Simulation summary

A neutral Se-site vacancy (VSe) in rock-salt PbSe (32-atom supercell) was studied in rev-vdW-DF2, where its mean radial shift ⟨Δr⟩ of the defect's first neighbours (negative if inward) equals -0.085 Å and its maximum host-atom displacement equals 0.085 Å.
An Al dopant on a Pb site (AlPb) in antifluorite Mg2Pb (25% Al-doped) was studied in revTPSS, where its density of states within about 0.4 eV of the Fermi energy equals 0.276 states/eV per atom.
A sheet of rhombohedral BiScSe2Te (R3m) (2-layer-thick film) was studied in optB88-vdW (remark: doubtful), where its electron affinity (EA) equals 5.95 eV.
A sheet of BiSbTe3 (P21/m) (1 layer) was studied in LDA, where its electron affinity (EA) equals 4.54 eV.
A neutral Ni-site vacancy (VNi) in rhombohedral NiO (R-3m) (28-atom supercell) was studied in PBEsol, where its net spin magnetic moment per cell equals 0.001 μB and its maximum local spin moment equals 1.265 μB.
Within WC, a Pd dopant on a Cu site (PdCu) (16-fold site) in cubic LuCu5 (sublattice concentration 1/20) (remark: doubtful: it includes the strain energy of another functional's geometry) is found to have a substitutional energy of -1.09 eV.
A neutral F interstitial in stishovite (SiO2) (P42/mnm) (24-atom cell, Si-rich) was studied in PBE, where its formation energy equals 5.31 eV.
Within rev-vdW-DF2, a neutral S-site vacancy (VS) (site 2 of 2) in trigonal Pt2S2SeTe (P3m1) (24-atom supercell) is found to have a density of states within about 0.4 eV of the Fermi energy of 0.318 states/eV per atom.
Within PET-OMat-S (machine-learned potential), the trigonal Ir2Ni(0001) surface (P-3m1) (t_film = 12.8 Å) is found to have a surface energy per unit area of 2.01 J m-2.
Within PBEsol, the CsCl-type RuZr(110) surface (t_film = 9.1 Å) is found to have a surface energy per unit area of 2.33 J m-2.
Within SCAN, monoclinic MnWO4 (P2/c) is found to have a maximum local spin moment of 4.427 μB. Measurements on it find an ordered moment of 4.5 μB (wolframite, monoclinic P2/c, for Mn, 9 K, neutron diffraction).
Within PBE+D3, orthorhombic InGa2P3 (Cmc21) (remark: doubtful: it includes the strain energy of another functional's geometry) is found to have a formation energy of -0.40 eV atom⁻¹.
Within SevenNet-l3i5 (machine-learned potential), a neutral native Ga interstitial (Ga_{i}) in trigonal ordered Ga0.5Al0.5N (P3m1) (pure-element reservoirs, 32-atom supercell) is found to have a formation energy of 7.54 eV.
A Mn dopant on a Si site (MnSi) in monoclinic Ge2Si (Cm) (sublattice concentration 1/10) was studied in LDA, where its net spin magnetic moment per cell equals 3 μB and its maximum local spin moment equals 3.617 μB.
the orthorhombic ordered PtGe0.5Si0.5(100) surface (Pmn21) (t_film = 5.5 Å) was studied in PBE, where its E_vac − E_F equals 4.75 eV.
Within PBEsol, monoclinic IrRhPd2 (C2/m) is found to have a density of states within about 0.2 eV of the Fermi energy of 1.468 states/eV per atom and an average Fermi velocity of 3.419 10⁵ m/s.
Within PBE+D3(BJ), a (001) film of LiAg2 (approximately 14 Å in thickness, {0001}-oriented with respect to the parent hexagonal axes) is found to have an E_vac − E_F of 3.96 eV.
Within WC, a sheet of SnPb3Te2Se2 (remark: doubtful) is found to have an electron affinity (EA) of 3.39 eV.
the orthorhombic Hf4CN(100) surface (Cmmm) (t_film = 3.8 Å) was studied in PBEsol, where its E_vac − E_F equals 3.50 eV.
A C dopant on a N site (CN) (site 2 of 4) in orthorhombic BaCa3Zn2N4 (Amm2) (sublattice concentration 1/12) was studied in PBE (remark: doubtful: the moment doesn't fit the electron count, so bands are partly filled on this k-mesh), where its net spin magnetic moment per cell equals 0.831 μB and its maximum local spin moment equals 0.160 μB.
Within HSE06@PBE, trigonal K3NaTe2O6 (P-3) is found to have a calculated bandgap of 4.77 eV.
Within AM05, neutral Pt on the Br site (PtBr) in tetragonal K2PtBr4 (P4/mmm) (biaxially strained by +2.4% in the (001) plane (ordered-cell indices), supercell of 28 atoms, chemical potentials of the pure elements) (remark: doubtful: it includes the strain energy of another functional's geometry) is found to have a formation energy of 5.47 eV.
Within LDA, a sheet of trigonal TiS2 (P-3m1) (2-layer-thick film) is found to have an E_vac − E_F of 6.06 eV.
Within MACE-MPA-0 (machine-learned potential), the tetragonal SrHfO3(100) surface (t_film = 11.4 Å) is found to have a surface energy per unit area of 1.19 J m-2.